Simulation summary

- KSeO2F (space group Cc): r²SCANh computed smallest direct band-gap energy E_g,dir 4.36 eV, density ρ 3.19 g/cc
- Hg3AsSe4I (space group P63mc, #186): HSE06+D3 computed smallest direct band-gap energy E_g,dir 2.14 eV, computed band gap including spin-orbit coupling 1.93 eV, density ρ 7.53 g/cc, formation energy with respect to competing phases -13 meV atom⁻¹ [lab value: band gap 2.13 eV (optical absorption)]
- Hf2TiSiO8 (space group I-4m2, #119): hybrid DFT (HSE06) computed smallest direct band-gap energy E_g,dir 5.55 eV
- KCdZn3P3 (space group R3m, #160): hybrid DFT (HSE06) computed smallest direct band-gap energy E_g,dir 0.59 eV